DFT results

## ordered Cd0.625Hg0.125Zn0.25Te [P3m1]
r²SCAN results
cell volume per atom: 33.6 A^3/atom

## InGa5As6 [R3]
PBEsol results
cell volume per atom: 23.5 A^3/atom

## Au3ZnGa2 [P4/mmm]
N12 results
remark: doubtful: it relaxed to a cell whose proportions differ from the given one's by over 8%
cell volume per atom: 16.5 A^3/atom

## IrB [P4/nmm]
rSCAN results
cell volume per atom: 10.7 A^3/atom

## lead metastannate [R-3], at 9 GPa
r²SCAN results
cell volume per atom: 14.6 A^3/atom
experimental value: PbSnO3 (Fd-3m) at ambient pressure: volume = 15.39 Å³/atom (diffraction)

## MgHgZn2S4 [P3m1]
PET-OMat-S (machine-learned potential) results
cell volume per atom: 22.5 A^3/atom

## ordered Na0.5K0.5Se0.5S0.5 [P3m1]
r²SCAN results
cell volume per atom: 29.0 A^3/atom

## Rb2K3AgO2Te [Pmm2]
PBEsol results
cell volume per atom: 30.8 A^3/atom

## NbSiSb [P4/nmm]
r²SCAN+SOC results
cell volume per atom: 18.3 A^3/atom

## ordered Hg0.5Zn0.5SnAs2 [I-4]
HSEsol results
cell volume per atom: 26.1 A^3/atom

## NaDyS2 [R-3m], +2% biaxial strain in the (11-20) plane
r²SCAN results
cell volume per atom: 23.3 A^3/atom

## LaAuPd2 [R3m]
HSE06 results
cell volume per atom: 21.6 A^3/atom

## TiGeO4 [Cmmm], -1.5% uniaxial strain along [001]
r²SCAN results
cell volume per atom: 9.9 A^3/atom

## BeZnSTe [R3m]
PBEsol results
cell volume per atom: 20.9 A^3/atom

## La2HfN [Immm]
r²SCAN results
cell volume per atom: 26.0 A^3/atom

## LiYPdGe [F-43m]
r²SCAN results
cell volume per atom: 17.1 A^3/atom

## ordered Mg1.5Cd0.5Cu [P4/mmm]
PET-OMAD-S (machine-learned potential) results
cell volume per atom: 16.8 A^3/atom

## GeBiTe3 [R-3]
rVV10 results
cell volume per atom: 34.8 A^3/atom

## ordered Cd0.8Zn0.2Se0.4Te0.6 [R3m]
r²SCAN results
cell volume per atom: 31.4 A^3/atom

## ordered Ti0.5Zr0.5In0.5Ga0.5 [P4mm]
TPSS results
cell volume per atom: 18.5 A^3/atom

## AgTaPt2 [Pmm2]
EAM (force field) results
cell volume per atom: 16.5 A^3/atom

## ordered Sn0.5Ge0.25Si0.25 [R3m]
LDA results
cell volume per atom: 27.4 A^3/atom

## Ta4Ge3Sn [Pm]
PET-OMat-S (machine-learned potential) results
cell volume per atom: 19.4 A^3/atom

## Hf2MoPd [P4/mmm]
HSE06 results
cell volume per atom: 18.2 A^3/atom